{"formula": "Al2Mg2S3Te2", "sg": "P-3m1", "xc": "r2SCAN+rVV10", "remark": "doubtful: it includes the strain energy of another functional's geometry", "formation energy [eV per atom]": -1.2}
{"formula": "Li2IrBr2Cl4", "sg": "P-1", "xc": "rev-vdW-DF2", "formation energy [eV per atom]": -1.2}
{"formula": "TiNb3C2P2", "sg": "P3m1", "xc": "HSE06", "remark": "doubtful: it includes the strain energy of another functional's geometry", "formation energy [eV per atom]": -1.0}
{"formula": "LaZn4", "sg": "Cmcm", "xc": "GGA-PBEsol", "formation energy [eV per atom]": -0.3, "experiment": "formation enthalpy -0.3358 eV/atom (powder, 298 K, solution calorimetry in liquid tin)"}
{"formula": "CaSb", "sg": "P63/mmc", "xc": "r²SCAN", "formation energy [eV per atom]": -1.1}
{"formula": "intermetallic SrIrZn2", "sg": "P6_3/mmc", "xc": "SevenNet-l3i5 (machine-learned potential)", "formation energy [eV per atom]": -0.3}
{"formula": "NiPt2Ag5", "sg": "Cmmm", "xc": "r²SCAN", "formation energy [eV per atom]": 0.1}
{"formula": "intermetallic Zr2Sn2FeCo", "sg": "P42_12", "xc": "mBEEF", "remark": "doubtful: it includes the strain energy of another functional's geometry", "formation energy [eV per atom]": -0.4}